First-principles data

RbClF [I4/mmm, #139] | HSE06 | volume per atom: 25.7 Å³/atom
chalcopyrite MgSiAs2 | PET-OMAD-S (machine-learned potential) | volume per atom: 23.4 Å³/atom
InN [F-43m, #216] | AM05 | volume per atom: 16.0 Å³/atom; vs expt.: InN (P63mc): volume 15.39 Å³/atom (diffraction)
LuNiSiN [P4/nmm] | r2SCAN | volume per atom: 13.0 Å³/atom
SrAl [Pm-3m, #221] | r2SCAN | volume per atom: 30.8 Å³/atom
Hf5TiS6 [P-62m], +2% biaxial strain in the (0001) plane | HSE06 | volume per atom: 17.1 Å³/atom
V4Si3GeS4 [I-42m] | r2SCAN+rVV10 | volume per atom: 13.8 Å³/atom
hexagonal diamond Si [P63/mmc], +0.75% biaxial strain in the (0001) plane | CAM-B3LYP | volume per atom: 20.3 Å³/atom; vs expt.: unstrained Si (Fd-3m): volume 20.02 Å³/atom (diffraction)